DFT results

dicalcium germanate (Ca2GeO4) [I4/mmm], at 16 GPa by HSE06 hybrid DFT → average volume per atom 10.7 Å^3/atom; vs experiment: Ca2GeO4 (Pnma) at ambient pressure: volume = 14.46 Å³/atom (295 K, diffraction)
Rh4NiCu5 [P3m1], on the lattice of Co4NiCu5 by r2SCAN meta-GGA → total magnetic moment per atom 0.11 μB per atom